Calculated properties

formula & space group & functional & remark & result & observed \\
\hline
UAuAl & Pnma & DFT (r2SCAN) & - & largest atomic moment 2.59 μB; magnetisation 0.00 T; size of the spin polarisation at Fermi level 0.0 %; lead of parallel spins over the best other order -12 meV per magnetic atom & - \\
LiAgIn$_{2}$Te$_{4}$ & No. 7 & DFT (r2SCAN) & - & calculated band gap 1.30 eV & - \\
BaPtCl6 & P63/m & hybrid DFT (HSE06) & - & calculated least direct gap 2.97 eV & - \\
ZrTa$_{2}$V$_{6}$ & No. 164 & DFT (PBE) & - & bulk modulus 174 GPa & - \\
Ir$_{9}$Cu & No. 166 & DFT (PBE) & - & volume 14.3 Å³ per atom & - \\
CrFeB$_{8}$ & No. 4 & DFT (PBE) & - & density 4.42 g/cm³; energy above competing phases 16 meV/atom; cohesive energy 6.13 eV/atom; states at Fermi level 0.16 per eV per atom & - \\
CaOs$_{2}$As$_{2}$ & No. 139 & r2SCAN+rVV10 & - & volume 18.0 Å³ per atom & - \\
hexagonal GaP & - & G0W0 from r2SCAN & - & least direct gap by G0W0 from r2SCAN 2.32 eV; excess of the least direct gap over the band gap by G0W0 from r2SCAN 0.00 eV & GaP (wurtzite, P63mc): band gap = 2.13 eV (nanostructure, 4 K) \\
SmIr$_{2}$Si$_{2}$ & No. 139 & DFT (PBE) & - & density 11.57 g/cm³; energy above competing phases -97 meV/atom; states at Fermi level 0.42 per eV per atom & - \\
LiMnWCl$_{6}$ & No. 146 & r2SCAN+U & the magnetic order is undecided & largest atomic moment 4.48 μB; magnetisation 0.11 T; lead of parallel spins over the best other order -6 meV per magnetic atom & - \\
Rb$_{2}$OsF$_{6}$ & No. 164 & r2SCAN+rVV10 & - & volume 15.8 Å³ per atom & - \\
NaCu$_{3}$S$_{3}$ & No. 162 & DFT (r2SCAN) & - & volume 18.0 Å³ per atom & - \\
Ca$_{9}$Ge & No. 63 & DFT (PBE) & - & formation energy -0.14 eV per atom & - \\
YBO3 & P21/c & DFT (PBE) & - & formation energy -3.01 eV per atom & - \\
Co$_{2}$IBr$_{5}$ & No. 43 & r2SCAN+rVV10 & - & formation energy -0.43 eV per atom & - \\
FeTi$_{2}$S$_{5}$ & No. 63 & DFT (PBEsol) & - & net magnetic moment 0.00 μB per atom & - \\
Co3Fe2F15 & C2/c & r2SCAN+U & - & net magnetic moment 0.00 μB per atom & - \\
HfCo$_{3}$B$_{2}$ & No. 166 & DFT (PBE) & - & net magnetic moment 0.00 μB per atom & - \\
MnFe$_{4}$Si$_{3}$ & No. 63 & DFT (r2SCAN) & - & formation energy -0.29 eV per atom & - \\
CuMnO$_{2}$(OH)$_{2}$ & No. 8 & r2SCAN+rVV10 & - & calculated band gap 1.15 eV & - \\
KSb(BO$_{3}$)$_{2}$ & No. 148 & DFT (r2SCAN) & - & volume 12.6 Å³ per atom & KSb(BO3)2 (Cc): volume = 12.15 Å³/atom (293 K, diffraction) \\
CsScV$_{2}$O$_{7}$ & No. 160 & DFT (r2SCAN) & - & net magnetic moment 0.00 μB per atom & - \\
VOF & Ama2 & r2SCAN+rVV10 & - & formation energy -2.99 eV per atom & - \\
ZrICl & No. 160 & DFT (r2SCAN) & - & volume 27.3 Å³ per atom & - \\
NaHfON & No. 160 & hybrid DFT (HSE06) & - & calculated band gap 4.77 eV & - \\
Li$_{2}$CuTaSe$_{4}$ & No. 111 & hybrid DFT (HSE06) & - & net magnetic moment 0.00 μB per atom & - \\
Bi$_{4}$TeSe$_{2}$ & No. 166 & r2SCAN+D4 & - & formation energy -0.25 eV per atom & - \\
K$_{2}$CoPdF$_{6}$ & No. 83 & r2SCAN+U & - & calculated least direct gap 1.93 eV & - \\
LiTcO4 & Fd-3m & DFT (r2SCAN) & - & density 3.49 g/cm³; energy above competing phases 51 meV/atom; cohesive energy 4.94 eV/atom & - \\
Cu2S & P4/nmm & r2SCAN+rVV10 & - & net magnetic moment 0.00 μB per atom & - \\
Li$_{2}$CaSn & No. 194 & DFT (PBE) & - & net magnetic moment 0.00 μB per atom & - \\
Hg5Al2I2Br6 & P-1 & r2SCAN+D4 & - & net magnetic moment 0.00 μB per atom & - \\